Calculated properties

Formula	Space group	System	Method	Remark	Result	experiment
ZrP2O6H2	P-3m1	-1.6% biaxial strain in the (0001) plane	HSE06+D3	doubtful	me* 1.17 m0	-
Cd6S2Se3Te	Cm	-	MACE-MPA-0 (machine-learned potential)	-	bulk modulus B 41 GPa	-
Nb2Ti2Si3	R-3m	-	PBEsol	-	DOS within ~0.2 eV of EF 0.472 states/eV per atom	-
Pt2Nb3Hf3	Pmm2	-	AM05	doubtful: it includes the strain energy of another functional's geometry	ΔEf -0.51 eV/atom	-
In2CoCa	Cmcm	-	SevenNet-l3i5 (machine-learned potential)	without LO-TO splitting	maximum zone-center phonon frequency (no LO-TO splitting) 178 cm⁻¹	-
In2MgSiN4	I-42m	biaxially strained by +0.8% in the (001) plane	PBEsol	-	harmonic mean of the directional hole effective masses 0.927 m0; E_strain 0.750 meV/atom; mean in-plane stress σ∥ (positive = tensile) 1.216 GPa	-
Mg5Na	P6/mmm	-	LDA	-	calculated energy gap 0.00 eV	-
GaCo4	I4/m	spins antiparallel between neighbouring (001) planes	PBEsol+SOC	-	DOS within ~0.4 eV of EF 1.725 states/eV per atom; maximum spin magnetic moment on a single atom 0.000 Bohr magnetons; ΔE vs. the FM-initialized calculation 60.89 meV per Co atom	-
C5H6N2O4	P-1	P = 1.5 GPa	HSE06+D3	-	V/N 8.7 Å³ per atom	C5H6N2O4 (P-1) at ambient pressure: volume = 9.88 Å³/atom (293 K, diffraction)
brownmillerite In2Sr2O5	-	under uniaxial strain of -1.5% in the [010] direction	r2SCAN	doubtful	harmonic mean of the directional hole effective masses 0.728 m0	-
R-phase bismuth iron oxide	-	[1-100], [0001] shear strain component = +4.5%	r2SCAN	-	me* 4.36 m0	-
Ga2CuRh4Fe	P4/mmm	-	LDA	-	magnetic moment per atom 0.55 μ_B/atom	-
TiAlLaO5	C2/c	biaxially strained by +1.5% in the (001) plane	HSE06	-	calculated direct band gap 5.388 eV; harmonic mean of the directional hole effective masses 3.635 m0; E_strain 4.111 meV/atom; mean in-plane stress σ∥ (positive = tensile) 3.807 GPa	-
NaGaCr2O8	C2/m	-	r2SCAN0	-	calculated direct band gap 4.599 eV	-
Cu2MgSiS2Se2	C2	-	LDA	-	harmonic mean of the directional hole effective masses 0.464 m0	-
phi-In2Ag	I4/mcm	under uniaxial strain of +1.5% in the [001] direction	HISS	-	V/N 22.5 Å³ per atom	unstrained In2Ag (I4/mcm): volume = 22.17 Å³/atom (diffraction)
Sn3Nb2S10	C2/m	[010], [100] shear strain component = +1.5%	optB88-vdW	doubtful	me* 0.88 m0	-
MoZn2O5	C2	-	HSE06	-	density 5.181 g cm⁻³; avg. NN distance rNN 1.873 Å; a-axis length 10.26 Å; lattice parameter b 3.833 Å; cell length c 6.158 Å; cell angle beta (conventional cell) 125.7 degrees	-
Ga6NP3As2	Pm	-	r2SCAN	-	ΔEf -0.40 eV/atom	-
L12 TiCo3	Pm-3m	+0.75% uniaxial strain along [111]	PBEsol+SOC	-	DOS within ~0.2 eV of EF 1.342 states/eV per atom; maximum spin magnetic moment on a single atom 0.960 Bohr magnetons; maximum on-site orbital magnetic moment (absolute value) 0.049 Bohr magnetons	-
RhVTi	P2/c	biaxially strained by +1.5% in the (001) plane	r2SCAN	-	DOS within ~0.4 eV of EF 0.991 states/eV per atom; E_strain 5.310 meV/atom; mean in-plane stress σ∥ (positive = tensile) 3.906 GPa	-
Cd2Ni3Y3N2	R-3m	-	PET-OMat-S (machine-learned potential)	doubtful: the cell is unstable against strain in DFT	C11 84.27 GPa; C12 97.59 GPa; C13 72.67 GPa; C33 194.3 GPa; C44 5.39 GPa	-
ZnPbTe2	C2/m	-	r2SCAN	-	calculated energy gap 0.44 eV	-
LuClAt2	R3m	-	r2SCAN+D3(BJ)	-	harmonic mean of the directional hole effective masses 0.480 m0	-